Computed values

GGA-PBEsol run on Zr2WAg (space group P4/mmm, tetragonal) finished: enthalpy of formation = -0.02 eV per atom
GGA-PBEsol run on Ru6CoSi7 (space group P4/mmm, tetragonal) finished: lattice constant a = 2.901 Å, cell length c = 20.07 Å, theoretical density = 8.475 g/cm³, mean distance to the closest neighbouring atom = 2.495 Å
GGA-PBEsol run on YbIn (space group Pm-3m) finished: volume = 25.9 Å^3/atom [experiment: volume = 28.05 Å³/atom (diffraction)]
PET-MAD-S 1.6 (machine-learned potential) run on Au3Bi (space group I4/mmm) finished: volume = 20.4 Å^3/atom
LDA run on V2S3Se (space group P3m1, trigonal) (remark: doubtful: it includes the strain energy of another functional's geometry) finished: enthalpy of formation = -0.97 eV per atom
GGA-PBEsol run on Ti5Al2C3 MAX phase, biaxially strained by -2% in the (11-20) plane finished: density of electronic states g(E) within roughly 0.2 eV on either side of the Fermi level = 0.328 states/eV per atom, elastic strain energy = 12.05 meV atom⁻¹, average in-plane stress (tensile positive) = -7.723 GPa
GGA-PBEsol run on AgAu3Al4O8 (space group R-3m, rhombohedral) finished: enthalpy of formation = -1.97 eV per atom
LDA run on WMoNi2 (space group P4/mmm, tetragonal), fixed WMoRu2 cell finished: density of electronic states g(E) within roughly 0.2 eV on either side of the Fermi level = 1.083 states/eV per atom, average Fermi velocity = 3.347 10⁵ m/s
MEAM (force field) run on CoNi4 (space group I4/m) finished: C44 = 127.2 GPa, Poisson's ratio (Hill) = 0.294, polycrystalline longitudinal sound velocity = 5.977 km s⁻¹, shear sound speed (polycrystalline) = 3.227 km s⁻¹, θ_D^el = 482.5 K
GGA-PBEsol run on ScInSe3 (space group P21/m, monoclinic) finished: calculated E_g = 0.98 eV
GGA-PBEsol run on YCuO3 (space group Pm-3m) finished: enthalpy of formation = -1.94 eV per atom
PET-OMAD-S (machine-learned potential) run on indium tungstate (space group Pbcn, orthorhombic), biaxially strained by -1.5% in the (001) plane finished: volume = 18.7 Å^3/atom [experiment: unstrained In2W3O12 (Pbcn): volume = 18.38 Å³/atom (diffraction)]